Calculated properties

We ran r²SCAN on ordered WAl0.5In0.5O4 (Cm) and found that its V/N is 10.9 A^3/atom.
We ran GGA-PBEsol on ordered Ga0.8Al0.2Sb (I-4m2) and found that its elastic Debye temperature θD is 260.9 K.
When Cu3N (P6322) is calculated with r²SCAN, the lowest zone-centre optic mode frequency (negative when imaginary) is -56.94 1/cm.
When Al4N3P (P3m1) is calculated with HSE, the near-Fermi-level density of states (DOS, window half-width ≈ 0.2 eV) is 0.030 states/eV per atom.
We ran GGA-PBEsol on AlSb (P4_2/mnm) and found that its V/N is 30.7 A^3/atom. As measured, AlSb (F-43m) has a volume of 28.86 Å³/atom (diffraction).
We ran HSE on Lu2HfO5 (C2/c) (using the Lu2TiO5 cell parameters) and found that its computed band-gap energy is 6.45 eV.
When ReTiB2 (Amm2) is calculated with PET-OMat-S (machine-learned potential), the B0 is 272 GPa.
When magnetite (Fe3O4) (Fd-3m) is calculated with r²SCAN, the near-Fermi-level density of states (DOS, window half-width ≈ 0.4 eV) is 0.474 states/eV per atom and the spin polarisation near the Fermi level is -99.89 %.